{"formula": "TiB3", "sg": "C2/m, monoclinic", "xc": "LDA", "N(E) within ~0.2 eV of EF [states/eV per atom]": 0.206}
{"formula": "cobalt(II) oxide", "sg": "P42/mmc, tetragonal", "experimental value": "CoO (Fm-3m): volume = 9.68 Å³/atom (diffraction)", "xc": "OFR2", "average volume per atom [Å³ per atom]": 9.3}
{"formula": "Sn3S2Se4", "sg": "P-3m1, trigonal", "case": "+1.5% (0001) biaxial strain", "xc": "HSE06+D3", "lowest optical phonon frequency at Γ (imaginary shown as negative) [1/cm]": 19.33}
{"formula": "AuPS2", "sg": "Cm, monoclinic", "case": "uniaxial [001] strain of +1.6%", "xc": "DD-RSH-CAM+SOC", "calculated bandgap energy [eV]": 0.93}
{"formula": "MgZrMn4", "sg": "F-43m, cubic", "xc": "r2SCAN", "N(E) within ~0.2 eV of EF [states/eV per atom]": 1.104}
{"formula": "HfV3C4", "sg": "Pm-3m, cubic", "xc": "r2SCAN", "incompressibility [GPa]": 287}
{"formula": "PbSi3Ge4", "sg": "R3m, rhombohedral", "xc": "r2SCAN", "lowest optical phonon frequency at Γ (imaginary shown as negative) [1/cm]": 35.91}
{"formula": "AlTe", "sg": "R3m", "case": "at 1.5 GPa", "xc": "B3LYP", "calculated smallest direct gap [eV]": 2.981}
{"formula": "GaAl2P2Sb", "sg": "I-4m2, tetragonal", "case": "uniaxial [001] strain of -2.4%", "xc": "HSE06", "calculated bandgap energy [eV]": 1.62}
{"formula": "ZrSn2", "sg": "Fddd, orthorhombic", "xc": "r2SCAN", "electrical resistivity at 300 K [μΩ·cm]": 15.8}
{"formula": "TiGeP2O", "sg": "Cc, monoclinic", "xc": "HSE06", "average volume per atom [Å³ per atom]": 20.9}
{"formula": "Rb2ZnO2", "sg": "I4/mmm, tetragonal", "xc": "r2SCAN", "calculated bandgap energy [eV]": 2.39}